Within PBEsol, strontium titanium trioxide [Pm-3m] (at 20 GPa) is found to have a frequency of the lowest Γ-point optical mode (negative values denote imaginary frequencies) of 149.5 cm⁻¹.
AlIn3N2As2 [Pm] (-2.25% uniaxial strain along [100], other dimensions held) was studied in SCAN, where its average DOS within approximately ±0.2 eV of the Fermi level equals 0.101 states/eV per atom.
cubic perovskite GeTiO3 (at 3 GPa) was studied in MACE-MPA-0 (machine-learned potential), where its bulk modulus B equals 171 GPa.
CdZnO2 [R3m] (on the lattice of MgZnO2) was studied in PBEsol, where its average nearest-neighbor distance equals 1.923 Å and its average nearest-neighbor distance at the 4-coordinate Cd site equals 2.072 Å.
NbSiC2 [P63mc] was studied in PBEsol, where its average volume per atom equals 12 A^3/atom.
Within LDA, Ti3Zn [Pm-3m] (in the Ti3Ag lattice) is found to have a total DOS at the Fermi energy of 0.979 states/eV per atom and a Fermi velocity averaged over the Fermi surface of 1.959 10⁵ m/s.
When unstrained PbGeO3 (R-3) is measured, the volume is 17.08 Å³/atom (293 K, diffraction). Within PBE, lead metagermanate [Cm] (-1% [100] uniaxial strain) is found to have an average volume per atom of 16 A^3/atom.
ordered Hg0.8Zn0.2Se [R3m] was studied in PBEsol, where its average volume per atom equals 28 A^3/atom.
Within LDA, Ge2Si3C3Sn2 [P3m1] ((0001)-plane biaxial strain: +1.5%, cell clamped out of plane) is found to have an average DOS within approximately ±0.2 eV of the Fermi level of 0.162 states/eV per atom.
Sn2Ge2SSe3 [Pm] (+2.25% shear, axes [001] and [100]) was studied in B3LYP, where its calculated band gap equals 1.8 eV.
ordered Mg0.5Zn0.5 [P-6m2] was studied in PET-MAD-S 1.6 (machine-learned potential) (remark: without LO-TO splitting), where its highest-frequency Γ mode without LO–TO splitting equals 259 cm⁻¹.
Within PBE, In2Ga2Sb3P [R3m] (+4.5% [11-20] uniaxial strain) is found to have a calculated band gap of 0.0 eV.
Within PBE, BaSrNb2O6 [P4/mmm] (+2% isotropic strain within the (100) plane) is found to have an average DOS within approximately ±0.2 eV of the Fermi level of 0.273 states/eV per atom and an avg. in-plane stress (+ = tension) of 6.837 GPa.
Within PET-OMat-S (machine-learned potential), Ta3CrVC5 [R3m] is found to have an average volume per atom of 10 A^3/atom.
Hf4ZrN5 [R-3m] was studied in PBEsol, where its average volume per atom equals 11 A^3/atom.
WAl [P-6m2] was studied in rSCAN, where its average DOS within approximately ±0.2 eV of the Fermi level equals 0.561 states/eV per atom and its Fermi velocity averaged over the Fermi surface equals 6.641 10⁵ m/s.